Simulation summary

With DFT (PBEsol), we obtain for Sc2IrZn (space group Fm-3m) (remark: without LO-TO splitting) a highest zone-center phonon of 258 cm-1.

With PET-OMat-S (machine-learned potential), we obtain for Sn3Cd3SSe5 (space group #156) (remark: without LO-TO splitting) a highest zone-center phonon of 187 cm-1.

Calculations on Ag3HfRh8 (space group #156) with DFT (PBEsol) (remark: without LO-TO splitting) yield a highest zone-center phonon of 342 cm-1.

With Stillinger-Weber (force field), we obtain for Cd3Hg2Se4Te (space group R3m) (remark: without LO-TO splitting) a highest zone-center phonon of 251 cm-1.

With MEAM (force field), we obtain for CoNi3 (space group I4/mmm) (remark: without LO-TO splitting) a highest zone-center phonon of 317 cm-1.

Calculations on Pt5Cu7 (space group Cm) with SevenNet-0 (machine-learned potential) (remark: without LO-TO splitting) yield a highest zone-center phonon of 226 cm-1.

Calculations on Cs4TlBi3 (space group #25) with PET-MAD-S 1.6 (machine-learned potential) (remark: without LO-TO splitting) yield a highest zone-center phonon of 105 cm-1.

With PET-MAD-S 1.6 (machine-learned potential), we obtain for SnGe14Si (space group #160) (remark: without LO-TO splitting) a highest zone-center phonon of 384 cm-1.

With DFT (PBEsol), we obtain for β-Si3N4 (uniaxial [0001] strain of -2.4%, laterally clamped) (remark: without LO-TO splitting) a highest zone-center phonon of 1075 cm-1. In the lab, unstrained Si3N4 (P63/m) shows a highest zone-centre phonon of 1047 cm⁻¹ (Raman).

Calculations on CaLaNi2Si4 (space group #38) with DFT (PBEsol) (remark: without LO-TO splitting) yield a highest zone-center phonon of 397 cm-1.

Calculations on MgSn2Sb2 (space group #36) with PET-MAD-S 1.6 (machine-learned potential) (remark: without LO-TO splitting) yield a highest zone-center phonon of 211 cm-1.

With DFT (PBEsol), we obtain for LiZrNO (space group #59) (remark: without LO-TO splitting) a highest zone-center phonon of 594 cm-1.